ordered Cd<sub>0.5</sub>Zn<sub>0.5</sub>O [No. 115], biaxial ε<sub>∥</sub> = -2.4%, (001) plane
functional: PET-MAD-S 1.6 (machine-learned potential)
lowest zone-centre optic mode frequency (negative when imaginary): 92.81 cm⁻¹

HfGeO<sub>4</sub> [No. 115]
functional: DFT-PBE
lowest zone-centre optic mode frequency (negative when imaginary): 30.59 cm⁻¹

BaBrI [No. 216], in the BaClI lattice
functional: PBE+D3
lowest zone-centre optic mode frequency (negative when imaginary): 87.47 cm⁻¹

Sr2HfCrO6 [P4/mmm]
functional: PET-OMat-S (machine-learned potential)
lowest zone-centre optic mode frequency (negative when imaginary): -124.0 cm⁻¹

MgCu2-type CaAl<sub>2</sub>
functional: PET-OMat-S (machine-learned potential)
lowest zone-centre optic mode frequency (negative when imaginary): 178.4 cm⁻¹

calcium aluminum hafnium oxide (CaAl<sub>2</sub>HfO<sub>6</sub>) [No. 155]
functional: DFT-PBE
lowest zone-centre optic mode frequency (negative when imaginary): -201.4 cm⁻¹
mean electronic dielectric constant ε<sub>∞</sub>: 4.331
polarization-averaged long-wavelength refractive index: 2.081
linear birefringence (e-ray index minus o-ray index): -0.011

6H-SiC [No. 186], initial space group P63mc
functional: DFT-PBE
lowest zone-centre optic mode frequency (negative when imaginary): 140.9 cm⁻¹
mean electronic dielectric constant ε<sub>∞</sub>: 7.113
polarization-averaged long-wavelength refractive index: 2.667
linear birefringence (e-ray index minus o-ray index): 0.045
experimental value: electronic permittivity 6.7 (6H, 300 K), refractive index 2.67 (α, 6H), size of the birefringence 0.043 (6-layer polytype, at 589 nm, Thibault's sodium-light value)

ordered Cd<sub>0.25</sub>Zn<sub>0.75</sub>Te [No. 156]
functional: DFT-PBEsol
lowest zone-centre optic mode frequency (negative when imaginary): 26.98 cm⁻¹

ordered In<sub>0.25</sub>Ga<sub>0.25</sub>Al<sub>0.5</sub>P [No. 160]
functional: PET-OMAD-S (machine-learned potential)
lowest zone-centre optic mode frequency (negative when imaginary): 48.09 cm⁻¹

InGa<sub>2</sub>Sb<sub>2</sub>As [No. 119]
functional: PET-OMAD-S (machine-learned potential)
lowest zone-centre optic mode frequency (negative when imaginary): 38.49 cm⁻¹

Cu-Zn compound Cu<sub>7</sub>Zn [No. 10]
functional: DFT-PBEsol
lowest zone-centre optic mode frequency (negative when imaginary): 81.60 cm⁻¹

AgF [Pm-3m], -2% biaxial strain in the (001) plane
functional: DFT-PBEsol
lowest zone-centre optic mode frequency (negative when imaginary): 155.4 cm⁻¹

TiTa [Cmmm], +2.4% uniaxial strain along [100], other dimensions held
functional: DFT-PBE
lowest zone-centre optic mode frequency (negative when imaginary): -46.54 cm⁻¹

cesium sulfide (CsS<sub>2</sub>) [No. 139]
functional: DFT-PBEsol
lowest zone-centre optic mode frequency (negative when imaginary): 100.6 cm⁻¹

α-HAlO<sub>2</sub>
functional: PBE+D3(BJ)
lowest zone-centre optic mode frequency (negative when imaginary): 168.2 cm⁻¹
mean electronic dielectric constant ε<sub>∞</sub>: 3.087
polarization-averaged long-wavelength refractive index: 1.757
experimental value: refractive index 1.75 (diaspore, at 589 nm)

V2CN [P4/mmm]
functional: DFT-PBE
lowest zone-centre optic mode frequency (negative when imaginary): 202.4 cm⁻¹

TaSn [P63/mmc]
functional: DFT-PBEsol
lowest zone-centre optic mode frequency (negative when imaginary): -54.99 cm⁻¹

AlBNP [No. 156], biaxial ε<sub>∥</sub> = -2%, (0001) plane
functional: PET-OMat-S (machine-learned potential)
lowest zone-centre optic mode frequency (negative when imaginary): 195.9 cm⁻¹

spinel Co2TiO4 [Fd-3m]
functional: DFT-PBEsol
lowest zone-centre optic mode frequency (negative when imaginary): 89.41 cm⁻¹

Ir-Ag-Cu compound Ir<sub>3</sub>Ag<sub>2</sub>Cu [No. 156]
functional: PET-OMat-S (machine-learned potential)
lowest zone-centre optic mode frequency (negative when imaginary): 18.50 cm⁻¹

molybdenum selenide (MoSe<sub>2</sub>), two-dimensional (2D) nanosheet, uniaxial strain of -0.5% parallel to the shortest primitive vector
functional: GFN1-xTB (tight binding)
lowest zone-centre optic mode frequency (negative when imaginary): 140.3 cm⁻¹

SnCuSi<sub>2</sub>O<sub>6</sub> [No. 15]
functional: SevenNet-0 (machine-learned potential)
lowest zone-centre optic mode frequency (negative when imaginary): 41.29 cm⁻¹

scandium niobium hydride (ScNbH<sub>2</sub>) [No. 47], uniaxial strain ε = +2.4% along [100]
functional: DFT-PBEsol
lowest zone-centre optic mode frequency (negative when imaginary): 137.0 cm⁻¹

Zn<sub>3</sub>SeTe<sub>2</sub> [No. 44]
functional: DFT (LDA)
lowest zone-centre optic mode frequency (negative when imaginary): 57.78 cm⁻¹

ordered In<sub>0.5</sub>Ga<sub>0.5</sub>P<sub>0.5</sub>As<sub>0.5</sub> [No. 156], uniaxial strain ε = -2% along [0001]
functional: DFT-PBE
lowest zone-centre optic mode frequency (negative when imaginary): 50.84 cm⁻¹

V-W compound VW<sub>3</sub> [No. 65]
functional: AM05
lowest zone-centre optic mode frequency (negative when imaginary): 99.13 cm⁻¹

thorium osmium boride (ThOs<sub>2</sub>B<sub>2</sub>) [No. 70]
functional: DFT-PBEsol
lowest zone-centre optic mode frequency (negative when imaginary): 55.42 cm⁻¹

hexagonal-diamond Ge [No. 194]
functional: GFN1-xTB (tight binding)
lowest zone-centre optic mode frequency (negative when imaginary): 48.77 cm⁻¹

Nb-Al compound NbAl<sub>5</sub> [No. 182], uniaxial strain ε = +0.8% along [0001]
functional: PET-MAD-S 1.6 (machine-learned potential)
lowest zone-centre optic mode frequency (negative when imaginary): 121.6 cm⁻¹

tin platinum sulfide (SnPtS<sub>4</sub>) [No. 10], at 1 gigapascals
functional: PBE+D3(BJ)
lowest zone-centre optic mode frequency (negative when imaginary): 101.9 cm⁻¹

LiCu2SbI6 [P4/m]
functional: SevenNet-l3i5+D3(BJ) (machine-learned potential)
lowest zone-centre optic mode frequency (negative when imaginary): -93.70 cm⁻¹

double perovskite Sr<sub>2</sub>MgMoO<sub>6</sub> [No. 87]
functional: DFT-PBEsol
lowest zone-centre optic mode frequency (negative when imaginary): 28.11 cm⁻¹